HSE06 gives MnIn2Te3Se in Pmm2 a computed E_gap of 1.62 eV.
r2SCAN predicts that CaCoCrVSe6 in Cm has a computed E_gap of 0.00 eV.
HSE06 predicts that zavaritskite (BiOF) in P4/nmm has a computed E_gap of 4.51 eV. As measured, it has a band gap of 3.6 eV (approximate value).
r²SCAN+rVV10 gives Fe2NiSe3 in Cmme a computed E_gap of 0.00 eV.
HSE06+D3 gives Cu2O6SeSi in P2_1/c a computed E_gap of 3.90 eV.
r2SCAN predicts that Gd2HfO8U in Pmm2 has a computed E_gap of 1.36 eV.
r2SCAN predicts that Fe3Nb5 in Cmmm has a computed E_gap of 0.00 eV.
r2SCAN predicts that FeGaB in Cmcm has a computed E_gap of 0.00 eV.
r2SCAN predicts that Fe3Ni2CuSi12 in P4/mmm has a computed E_gap of 0.00 eV.
r2SCAN predicts that Co3Ga2RhV2 in Pn-3m has a computed E_gap of 0.00 eV.
r²SCANh gives O3PbTi in P2/c a computed E_gap of 3.86 eV.
HSE06 gives ScPS4 in C2/c a computed E_gap of 3.04 eV.
r2SCAN gives B3Fe3Mn in Pnma a computed E_gap of 0.00 eV.
an optimally tuned hybrid with spin-orbit coupling predicts that AsCaNa in F-43m has a computed E_gap of 2.85 eV.
HSE06 gives Cl3O3PSn in P-1 a computed E_gap of 4.79 eV.
r2SCAN predicts that AlHf3N5 in P6_3/mmc has a computed E_gap of 0.00 eV.
r2SCAN gives Ni5AlP in P4/mmm a computed E_gap of 0.00 eV.
r²SCAN+U gives GeNiO5Ru in P-1 a computed E_gap of 0.00 eV.
r2SCAN gives GaInN4Zn3 in C2 a computed E_gap of 0.52 eV.
r²SCAN+U predicts that Cu2NiO5Zn in R-3m has a computed E_gap of 0.00 eV.
r2SCAN gives AgS2Sb in Fd-3m a computed E_gap of 0.57 eV. Measurements on AgS2Sb (phase not stated) find a band gap of 1.72 eV.
rev-vdW-DF2 predicts that BiCl8Sb in P2_1/c has a computed E_gap of 1.56 eV.
r²SCAN+U gives CoGa2O5 in P-1 a computed E_gap of 1.39 eV.
HSE06 gives N3PZn2 in Cmc2_1 a computed E_gap of 4.17 eV. Experiment gives it a band gap of 3.7 eV (powder, diffuse reflectance).
HSE06 predicts that AgBr2F12Nb2 in P-1 has a computed E_gap of 1.62 eV.
HSE06 gives C-type GaO9P3 a computed E_gap of 7.29 eV.
HSE06 gives LiSr3OsO6 in R-3c a computed E_gap of 2.76 eV.
r²SCAN+rVV10 gives Al16As16Ca7Cd25S32 in R3m a computed E_gap of 1.43 eV.
r²SCAN+rVV10 predicts that h-BN in P63/mmc has a computed E_gap of 4.72 eV. Measurements on it find an optical gap of 5.9 eV (hexagonal (hBN), electron energy loss spectroscopy).
r2SCAN predicts that Fe2Mn5S8 in Aea2 has a computed E_gap of 0.60 eV.
HSE06 gives FMoO4Sc in P4/nmm a computed E_gap of 4.72 eV.
HSE06+D3 gives Tl2SeS in P4/mbm a computed E_gap of 0.73 eV.